1. Bi2F8Mg [C2/m, monoclinic]: r2SCAN hole effective mass (harmonic mean over directions) 1.831 m_e
2. MoSi6W2 [Fmmm, orthorhombic]: PET-OMAD-S (machine-learned potential) enthalpy of formation -0.50 eV atom⁻¹
3. C6N6Na2OsZn [Fm-3m, cubic]: LDA computed minimum direct energy gap 2.866 eV
4. Cd4ZnSTe4 [R3m]: PET-MAD-S 1.6+D3(BJ) (machine-learned potential) enthalpy of formation -0.58 eV atom⁻¹
5. O3Te [R-3c, rhombohedral], ε_[0001] = +0.8%, uniaxial: r2SCAN atomic volume 11.5 Å3/atom [experiment: unstrained O3Te (R-3c): volume 11.27 Å³/atom (diffraction)]
6. Br2Cl4Cs2Hf [C2/m, monoclinic], (100)-plane biaxial strain: +2%: r2SCAN unit-cell parameter a 12.81 Å, lattice parameter b 7.580 Å, c 6.313 Å, mass density 4.043 g/cm³, mean nearest-neighbour distance 2.772 Å, shortest Br nearest-neighbour distance 2.626 Å
7. Ce2N2Se [P-3m1, trigonal]: HSE06 computed electronic band gap 1.96 eV
8. Mg3Cd3SeTe5 [P3m1]: mBJ computed electronic band gap 2.20 eV
9. CuGa2AsS2 [I-4m2]: LDA+U atomic volume 19.2 Å3/atom
10. VP [P63/mmc], started as wurtzite: r2SCAN mass density 4.162 g/cm³, mean nearest-neighbour distance 2.319 Å, unit-cell parameter a 4.016 Å, c 4.680 Å, minimum pair distance r_min around V sites 2.319 Å [experiment: density 5 g/cm³ (hexagonal, theoretical density), a = 3.18 Å (NiAs type)]
11. Pt3Mg [Pm-3m]: OFR2 enthalpy of formation -0.59 eV atom⁻¹ [experiment: formation enthalpy -178 kJ/mol (powder, 298 K, solution calorimetry in tin)]
12. Al2Bi3Ga3P2 [R3m, rhombohedral]: r2SCAN mass density 5.870 g/cm³, mean nearest-neighbour distance 2.518 Å, unit-cell parameter a 4.225 Å, c 52.25 Å, average distance from the Bi site to its 4 nearest neighbors 2.679 Å
13. Cs2CaCd2Te4 [C2/m]: B1WC computed minimum direct energy gap 2.348 eV
14. H2S3SeY2 [Pm, monoclinic]: rVV10 (remark: without LO-TO splitting) highest optical phonon frequency at Γ 2534 cm⁻¹
15. Al2NiPt3Y2 [P3m1, trigonal]: PET-OMat-S (machine-learned potential) lowest zone-center optical phonon frequency (negative if imaginary) 63.59 cm⁻¹
16. Ag2YZn2 [I4/mmm, tetragonal], (110)-plane biaxial strain: -2.4%: LDA electronic density of states near the Fermi level (within about 0.2 eV) 0.554 states/eV per atom